Calculated properties

| formula | functional | volume [A^3/atom] | experiment |
|---|---|---|---|
| spinel Mn₂O₄Zn | PBE+U | 11.3 | volume 10.80 Å³/atom (diffraction) |